Calculated properties

Crystal  Symmetry  Theory  Remark  Volume [Å³ per atom]  lab value
FePd2Au  P4/mmm, tetragonal  EAM (force field)  -  14.5  -
KBaHgSb  F-43m, cubic  HSE06  -  36.3  -
Ce2TeSeCl2  P4mm, tetragonal  SevenNet-l3i5 (machine-learned potential)  -  26.2  -
Al2GaTe3  C2/m, monoclinic  r2SCAN  -  25.4  -
CoNi4Cu5  C2/m, monoclinic  PBEsol  -  10.8  -
MgIrO4  P2_1/c, monoclinic  PBEsol  -  10.8  -
Sr2Y2Au2SeS5  Pm  PBEsol  -  23.2  -
CsRb3Cd4O2Se4  P1, triclinic  HSE06  -  28.5  -
B5P2AsBiSb  P1  HSE03  -  14.6  -
A15 Mo3Pt  Pm-3n  SevenNet-0 (machine-learned potential)  -  15.8  volume 15.50 Å³/atom (diffraction)
Hf4C2SO  C2/m, monoclinic  PBEsol  -  13.3  -
TiNb3Ir4Co4  Imm2, orthorhombic  r2SCAN  -  13.6  -
Al2B4SbPAs4  Cm, monoclinic  LDA  -  16.4  -
LaBiO2Br2  P4mm, tetragonal  HSE06+D3  -  21.3  -
B2 YRh  Pm-3m  HSE06  -  19.8  volume 19.77 Å³/atom (diffraction)
Ba2GeP2  P2_1/c, monoclinic  PBEsol  -  28.8  -
Mn6FeCo5  Immm  MEAM (force field)  -  11.5  -
copper cadmium germanium selenide  Fmm2, orthorhombic  r2SCAN  -  23.1  -
NaRhSe2  R-3m  r2SCAN  -  20.4  -
SnGeC5Si  I-4, tetragonal  PBEsol  -  10.6  -
Ba2Ga3Al4Si  P-4m2  PBEsol  -  21.8  -
GaAlTeS  P3m1, trigonal  PET-OMat-S+D3(BJ) (machine-learned potential)  -  25.3  -
Nb2Al3  C2/m, monoclinic  PET-OMat-S (machine-learned potential)  -  16.8  -
Zr2Fe8SiGe3  Amm2  r2SCAN  doubtful  14.0  -